Simulation summary

BaTi2AlO6 (Cm), +2% uniaxial strain along [001] / optB88-vdW / largest atomic spin magnetic moment 0.694 μB
FeNiF6 (R-3) / r²SCAN / largest atomic spin magnetic moment 3.975 μB
alpha-O (C2/m), started as C2/m / DD-RSH-CAM / largest atomic spin magnetic moment 0.720 μB
FeWO4Cl (Pmmn, No. 59), ↑↓↑↓ spin order / r2SCAN+rVV10 / largest atomic spin magnetic moment 4.069 μB / energy relative to the FM-initialized state -9.546 meV per Fe atom
stannite-type CuMn2InSe4 (I-42m), +0.5% uniaxial strain along [110] / vdW-DF-C09 / largest atomic spin magnetic moment 4.438 μB
MnSe (P63/mmc, No. 194), 90° spin spiral / r²SCAN (remark: doubtful: it relaxed to a cell whose proportions differ from the given one's by over 8%) / largest atomic spin magnetic moment 4.435 μB / energy relative to the solution from a ferromagnetic initial guess -96.23 meV per Mn atom
α-Sr2CrO4 (I4/mmm), spins parallel / HSE06 / largest atomic spin magnetic moment 1.642 μB
LaFeO3 (P4mm, No. 99) / r2SCAN0 / largest atomic spin magnetic moment 4.159 μB / median of the energy distribution of optical transitions 10.38 eV; vs lab value: LaFeO3 (orthorhombic perovskite, Pnma): ordered moment = 4.6 μB (for Fe)